DFT results

Within MS-PBEl, a 2D form of ordered Zr0.75Ti0.25S2 [R-3m, #166] (3-layer stack) is found to have a theoretical lowest direct band-gap energy E_dir of 0.940 eV.

samarium cobalt germanide (SmCo2Ge2) [I4/mmm, #139] was studied in PBEsol+DMFT (remark: 4f levels left out), where its theoretical E_gap equals 0.00 eV.

Within HISS, a neutral V(Ca) center in calcium zirconium tantalum nitride (Ca3ZrTa3N8) [R-3m, #166] (30 atoms/cell) is found to have a density of electronic states g(E) within roughly 0.4 eV on either side of the Fermi level of 0.000 states/eV per atom.

Within r2SCAN meta-GGA, the (110) face of Ti-Ru-Al compound TiRu2Al [P4/mmm, #123] (film thickness 8.5 Å) is found to have a mean nearest-neighbour (NN) spacing of 2.577 Å, a film thickness t from the outermost nuclear positions of 6.385 Å and a smallest interatomic separation of 2.559 Å.

A neutral Nb(W) center in titanium tungsten niobium selenide (TiW2NbSe8) [P-6m2, #187] (36 atoms/cell) was studied in MS-B86bl, where its density of electronic states g(E) within roughly 0.4 eV on either side of the Fermi level equals 0.420 states/eV per atom.

Within DFT (PBEsol), a neutral V(Si) center (site 4 of 4) in tin silicide (SnSi2) [P2/m, #10] (24 atoms/cell) is found to have a theoretical gap between the highest occupied and lowest unoccupied levels of 0.000 eV.

The (010) face of ordered AlP0.8As0.2 [Cm, #8] (film thickness 3.9 Å) was studied in r2SCAN meta-GGA, where its surface formation energy equals 0.79 J/m2.

magnesium nickel oxide (MgNi2O4) [C2/m, #12] was studied in vdW-DF2 (remark: doubtful: the average over energy may be far from the value at the Fermi level itself, and can even change the other way), where its density of electronic states g(E) within roughly 0.4 eV on either side of the Fermi level equals 0.355 states/eV per atom.

Within HSE06 hybrid DFT, the (100) face of magnesium hafnium oxide (Mg2HfO4) [C2/m, #12] (film thickness 15.8 Å) is found to have an IP of 7.34 eV.

Within RPA@r2SCAN, CoGeSi [F-43m, #216] is found to have an energy relative to the composition-weighted average of CoSi2 and CoGe2 in their Fm-3m forms of 34.71 meV atom⁻¹.

zinc-blende InP [F-43m] was studied in DFT-LDA, where its volume per atom equals 24.9 Å3/atom. Experiment gives it a volume of 25.03 Å³/atom (diffraction).

Within HSE06 hybrid DFT, the (001) surface of Ta2WMo8 [C2/m] (6.8 Å film) is found to have a density of electronic states g(E) within roughly 0.2 eV on either side of the Fermi level of 0.693 states/eV per atom.

The (001) face of rutile HfO2 [P4_2/mnm, #136] (film thickness 8.0 Å) was studied in DFT (PBEsol), where its conduction band minimum below the vacuum level equals 1.99 eV. Experiment gives HfO2 (phase not stated) an electron affinity of 2.5 eV.

Within PET-OMAD-S (machine-learned potential), a neutral Sr(i) center in Sr-Ca-Zn compound SrCa3Zn [Cm, #8] (vs. pure elements, 30 atoms/cell) is found to have an E_form of 0.99 eV.

Within DFT (PBEsol), a neutral O(i) center in yttrium copper oxide (YCuO3) [Pnma, #62] (vs. pure elements, 40 atoms/cell) is found to have an E_form of 1.56 eV.

Within vdW-DF-cx, Nb substituting for Hf in HfSe3 [P21/m] (1 in 8) is found to have a density of electronic states g(E) within roughly 0.4 eV on either side of the Fermi level of 0.183 states/eV per atom.

An In(B) center (site 3 of 3) in AlB6N7 [C2, #5] (on 1 of 24 sublattice sites) was studied in r2SCAN meta-GGA, where its a equals 8.388 Å, its b equals 3.785 Å, its lattice parameter c equals 6.016 Å, its mean dopant-site bond length (CN = 4) equals 1.977 Å and its relative variation of the volume per atom equals 4.437 %.

A neutral Y interstitial in Mg3Y3CuZnGa [P3] (27-atom cell, from the pure elements) was studied in r2SCAN+D3(BJ)-ATM, where its E_form equals 3.27 eV.

A neutral V(Cu) center (site 2 of 2) in Cu-Zn-Ga compound Cu6ZnGa [P-6m2, #187] (vs. pure elements, 24 atoms/cell) was studied in MACE-MPA-0 (machine-learned potential), where its E_form equals 0.80 eV.

A N(S) center in niobium sulfide (Nb3S) [C2, #5] (on 1 of 8 sublattice sites) was studied in DFT (PBEsol), where its energy of substitution equals 1.56 eV.

The (11-20) surface of ScAlN2 [P3m1] (5.0 Å film) was studied in optB88-vdW (remark: doubtful: it includes the strain energy of another functional's geometry), where its surface formation energy equals 1.96 J/m2.

A 2D form of MoSSe [Pmmn, #59] (4-layer stack) was studied in HSE06+D3, where its mean nearest-neighbour (NN) spacing equals 2.421 Å, its out-of-plane distance between the outermost atoms equals 22.63 Å and its average interlayer distance d equals 6.428 Å.

The (11-20) face of Sc-Zr compound Sc3Zr [P-6m2, #187] (film thickness 4.9 Å) was studied in r2SCAN meta-GGA, where its density of electronic states g(E) within roughly 0.2 eV on either side of the Fermi level equals 1.372 states/eV per atom.

The (110) face of Rh-Pt compound Rh2Pt [I4/mmm, #139] (film thickness 9.5 Å) was studied in HSE12 (remark: doubtful: it includes the strain energy of another functional's geometry), where its surface formation energy equals 2.53 J/m2.